First-principles data

Q: What does BEEF-vdW give for MgCo6GaC2 in Fm-3m (uniaxial strain ∥ [111]: +3%)?
A: The density of states within about 0.2 eV of the Fermi level is 0.664 states/eV per atom, the spin polarisation near the Fermi level is -41.16 % and the largest spin moment on one atom is 0.222 μB.

Q: What does DFT (r2SCAN) give for C6H10N4O in P-1?
A: The mean electron mass is 2.68 electron masses.

Task: estimate the MACE-MPA-0+D3(BJ) (machine-learned potential) result for Zn4AlGaO7 in P6_3/mmc.
Answer: lowest optical phonon at the zone centre (negative if imaginary) 25.89 cm⁻¹

Q: What does DFT (r2SCAN) give for Pb3CdSSe3 in Cm?
A: The bulk modulus is 52 GPa.

Task: estimate the AM05 result for Pd4CoNiIn6 in I4/mmm.
Answer: net moment 0.07 μB per atom

Q: What does SevenNet-0 (machine-learned potential) give for Sr2RhFeSi2 in P-4m2 (remark: doubtful: it relaxed to a cell whose proportions differ from the given one's by over 8%)?
A: The volume is 22.4 Å³ per atom.

Q: What does PET-OMat-S (machine-learned potential) give for Pb2CdSnTe4 in Cccm (uniaxial strain ∥ [100]: -0.8%)?
A: The energy relative to the unstrained cell is 0.261 meV/atom and the uniaxial stress, positive in tension is -0.326 GPa.

Task: estimate the DFT (r2SCAN) result for iron disilicide in C2/m.
Answer: density of states within about 0.2 eV of the Fermi level 0.302 states/eV per atom, shear modulus (Hill average) 126.9 GPa, Young's modulus (Hill average) 309.2 GPa, energy relative to the Cmce structure 135.9 meV/atom, Poisson's ratio (Hill average) 0.218 and longitudinal speed of sound in a polycrystal 8.263 km/s
In experiments on FeSi2 (Cmce), the Young's modulus is 205 GPa.

Task: estimate the DFT-PBEsol result for purple plague (AuAl2) in Fm-3m (-1% biaxial strain in the (111) plane).
Answer: density of states within about 0.2 eV of the Fermi level 0.301 states/eV per atom, mean Fermi velocity 10.84 10⁵ m/s, energy relative to the unstrained cell 1.992 meV/atom and mean in-plane stress, positive in tension -1.736 GPa

Q: What does PET-OMat-S (machine-learned potential) give for Nb3W4Mo in P4/mmm?
A: The volume is 16.8 Å³ per atom.

Q: What does SevenNet-0 (machine-learned potential) give for FeRu2Ga in Fm-3m (at 6 GPa)?
A: The shear modulus (Hill average) is 16.76 GPa, the Young's modulus (Hill average) is 49.09 GPa, the elastic constant C11 is 233.1 GPa, the elastic constant C12 is 227.9 GPa, the elastic constant C44 is 44.24 GPa and the Poisson's ratio (Hill average) is 0.464.

Q: What does rev-vdW-DF2 give for TiSeS4 in P2/m?
A: The calculated smallest direct gap is 0.580 eV.

Task: estimate the DFT (r2SCAN) result for molybdenum diarsenide in C2/m (-2% isotropic strain within the (010) plane).
Answer: volume 16.6 Å³ per atom
Measurements on unstrained MoAs2 (C2) find a volume of 16.77 Å³/atom (diffraction).

Task: estimate the SOGGA result for rubidium bromide in R3m.
Answer: mean electron mass 0.38 electron masses

Task: estimate the PET-OMAD-S (machine-learned potential) result for orthorhombic lanthanum cuprate (+2% biaxial strain in (001), no Poisson relaxation) (remark: doubtful: it relaxed to a cell whose proportions differ from the given one's by over 8%).
Answer: energy relative to the unstrained cell 8.309 meV/atom and mean in-plane stress, positive in tension 4.322 GPa

Q: What does PET-OMat-S (machine-learned potential) give for FeRu5Si4 in P4/mmm (remark: not the ground state)?
A: The shear modulus (Hill average) is 105.3 GPa, the Young's modulus (Hill average) is 274.6 GPa, the elastic constant C11 is 430.7 GPa, the elastic constant C12 is 129.8 GPa, the elastic constant C13 is 144.2 GPa and the elastic constant C33 is 400.5 GPa.

Task: estimate the DFT-PBEsol result for Ca2Ir4ZnGe3 in P-4m2.
Answer: bulk modulus 148 GPa

Task: estimate the MACE-MPA-0 (machine-learned potential) result for MnFe3PdNi5 in Pmm2.
Answer: shear modulus (Hill average) 79.40 GPa, Young's modulus (Hill average) 205.5 GPa, Poisson's ratio (Hill average) 0.294, longitudinal speed of sound in a polycrystal 5.601 km/s, transverse speed of sound in a polycrystal 3.026 km/s and elastic Debye temperature 440.2 K

Q: What does HSE12 give for chalcopyrite silver indium telluride (at 4 GPa)?
A: The calculated band gap is 1.46 eV.
Experiment gives AgInTe2 (I-42d) at ambient pressure a band gap of 0.95 eV (300 K, thermal gap).

Task: estimate the hybrid DFT (HSE06) result for Ru4Ag2CuNi5 in Cm (Cm site ordering, fraction of unlike pairs = 33%).
Answer: calculated band gap 0.00 eV

Q: What does PET-MAD-S 1.6 (machine-learned potential) give for In2Al3P5 in R3m (+2% biaxial strain in the (0001) plane, other dimensions held)?
A: The energy relative to the unstrained cell is 10.01 meV/atom and the mean in-plane stress, positive in tension is 3.381 GPa.

Task: estimate the LAK result for RuIrCo in P3m1 (remark: doubtful).
Answer: energy of formation -0.02 eV per atom

Q: What does DFT-PBEsol give for Ni9AuSb2 in P4/mmm?
A: The net moment is 0.02 μB per atom.

Task: estimate the HSE06+D3 result for Hf2Sn3S6Se4 in P3m1 (at 1 GPa).
Answer: calculated smallest direct gap 1.972 eV and hole mass (harmonic mean over directions) 0.332 m_e

Q: What does hybrid DFT (HSE06) give for Ni3Te4 in R-3m?
A: The energy of formation is -0.15 eV per atom.

Q: What does r²SCAN+rVV10 give for SrCaCo4As4 in I422?
A: The density of states within about 0.2 eV of the Fermi level is 0.503 states/eV per atom.

Task: estimate the WC result for Mg3YTe4 in Cmmm (+1% biaxial strain in the (001) plane).
Answer: density of states within about 0.2 eV of the Fermi level 0.379 states/eV per atom

Q: What does PET-OMat-S (machine-learned potential) give for LuZrSi2 in Amm2?
A: The lowest optical phonon at the zone centre (negative if imaginary) is 130.8 cm⁻¹.

Task: estimate the hybrid DFT (HSE06) result for MgGeS2 in P4/mmm.
Answer: energy of formation -0.82 eV per atom

Q: What does DFT-PBEsol give for Pb2FeNbO6 in Fm-3m (remark: not the ground state)?
A: The energy of formation is -1.76 eV per atom.

Task: estimate the DFT (LDA) result for Li2YScS4 in P2/m.
Answer: energy of formation -1.96 eV per atom

Task: estimate the hybrid DFT (HSE06) result for Co8Mn3FeGa4 in Pm-3m.
Answer: density of states within about 0.4 eV of the Fermi level 0.535 states/eV per atom, spin polarisation near the Fermi level -47.20 % and largest spin moment on one atom 3.550 μB